Computed values

NbAl [C2/m]; DFT (PBEsol); Nb-site bond length averaged over the 12 nearest neighbours: 2.871 Å
anatase TiO2 [I41/amd]; GW (G0W0 from PBEsol); calculated energy band gap: 3.7 eV [measured: band gap = 3.29 eV (anatase)]
MoS2, atomically thin sheet, with the lattice vectors of MoSe2; DFT (PBE); valence band maximum below the vacuum level: 5.7 eV
ordered Sc0.4Ga0.4Al0.2N [R-3m]; MACE-MPA-0 (machine-learned potential); Voigt–Reuss–Hill shear modulus: 113.2 GPa; Hill-averaged Young's modulus: 288.9 GPa; single-crystal elastic constant C11: 410.7 GPa; single-crystal elastic constant C12: 141.2 GPa; single-crystal elastic constant C13: 93.00 GPa; single-crystal elastic constant C33: 457.5 GPa
CoPt7Ni6 [C2/m]; DFT-LDA; density of electronic states g(E) within roughly 0.4 eV on either side of the Fermi level: 1.509 states/eV per atom; spin polarisation in the vicinity of the Fermi level: -25.68 %; largest atomic spin magnetic moment: 1.761 Bohr magnetons
Mn3SnAs4O16 [Pm]; r2SCAN meta-GGA; largest atomic spin magnetic moment: 4.460 Bohr magnetons
cubic Cs2AgSbBr6; DFT (PBEsol); calculated energy band gap: 0.6 eV [measured: band gap = 1.64 eV (double perovskite, indirect)]
δ-MoN [P63mc]; WC; density of electronic states g(E) within roughly 0.4 eV on either side of the Fermi level: 0.409 states/eV per atom
ordered BaHf0.75Zr0.25S3 [P-1], ε_[001] = -2%, uniaxial; r2SCAN meta-GGA; volume: 24 Å3/atom
GeSi6C7 [R3m], +1% uniaxial strain along [11-20]; DFT (PBE); directionally averaged hole effective mass (harmonic mean): 0.596 mₑ; strain energy: 1.449 meV per atom; uniaxial stress (tension positive): 4.302 GPa
Sn2CSi5 [Cmm2], -3% uniaxial strain along [100]; WC; volume: 20 Å3/atom
C3Si [P3m1]; HSE06@PBE; calculated minimum vertical band gap: 3.955 eV
Ag; LDA+SOC (remark: doubtful); density of electronic states g(E) within roughly 0.2 eV on either side of the Fermi level: 0.282 states/eV per atom
cubic ScN; DFT-LDA; Voigt–Reuss–Hill shear modulus: 171.4 GPa; Hill-averaged Young's modulus: 408.0 GPa; single-crystal elastic constant C11: 442.4 GPa; single-crystal elastic constant C12: 107.8 GPa; single-crystal elastic constant C44: 174.2 GPa; isotropic Poisson ratio (VRH): 0.190
WN [P6_3mc], +1% (0001) biaxial strain; MACE-MPA-0 (machine-learned potential); strain energy: 3.270 meV per atom; average in-plane normal stress (+ tensile, − compressive): 3.758 GPa
AlGa2P3 [I-4m2], +3% (001) biaxial strain; DFT (PBEsol); calculated energy band gap: 1.1 eV
InGaNAs [R3m]; PW91+SOC (remark: doubtful: the k-mesh, or the interpolation on it, may be too coarse); density of electronic states g(E) within roughly 0.2 eV on either side of the Fermi level: 0.101 states/eV per atom
In6PAs5 [Cm]; GFN1-xTB (tight binding); B_0: 55 GPa
bcc Fe [Im-3m]; PW91; magnetization M: 2.2 μ_B/atom [measured: saturation moment per atom = 2.2 μB (bcc)]
TaW2PtSe8 [P-6m2]; PBE+D3(BJ); mass density: 9.345 g/cm³; average nearest-neighbor distance ⟨d_NN⟩: 2.555 Å; unit-cell edge length a: 3.353 Å; unit-cell parameter c: 25.10 Å; Pt-site bond length averaged over the 6 nearest neighbours: 2.543 Å
WMo2ReS8 [P3m1], -0.5% (0001) biaxial strain; PBE+D3(BJ); magnetization M: 0.0 μ_B/atom
ZrSi3O8 [Fmm2], -1.5% (100) biaxial strain; rigid-ion Morse (force field); volume: 21 Å3/atom
Cs2Y2S3O [Pm]; MACE-MPA-0 (machine-learned potential); ΔH_f: -2.0 eV atom⁻¹
MnAlF5 [Cmcm]; PBE+U; unit-cell edge length a: 3.633 Å; unit cell dimension b: 10.03 Å; unit-cell parameter c: 9.694 Å [measured: a = 3.584, b = 9.854, c = 9.537 Å (diffraction, on the paper's own axes)]
epsilon-Ti2N [P42/mnm], +3% uniaxial strain along [100], other dimensions held; GFN1-xTB (tight binding); strain energy: -63.71 meV per atom; uniaxial stress (tension positive): 1.919 GPa
ordered Hf0.75Zr0.25O2 [P-4m2], -1% (100) biaxial strain; r2SCAN meta-GGA; calculated minimum vertical band gap: 4.911 eV
VNbAs2Cl2 [P2/m]; DFT (PBEsol); volume: 19 Å3/atom
ZrNbN2 [I41/amd], +3% biaxial strain in the (001) plane; optB88-vdW; density of states at the Fermi level: 0.463 states/eV per atom
Sn2GeSe6 [P-31m], at a pressure of 4.5 GPa; DFT-LDA; lowest zone-centre optic mode frequency (negative when imaginary): 38.38 cm⁻¹
ordered Hf0.25Zr0.5Ti0.25N [Cm]; r2SCAN meta-GGA; density of electronic states g(E) within roughly 0.4 eV on either side of the Fermi level: 0.287 states/eV per atom
CdI2-type HfSe2; PBE+D3(BJ); volume: 24 Å3/atom
MgVPCl [P4/mmm], -0.75% biaxial strain in the (001) plane; DFT (PBEsol); largest atomic spin magnetic moment: 2.488 Bohr magnetons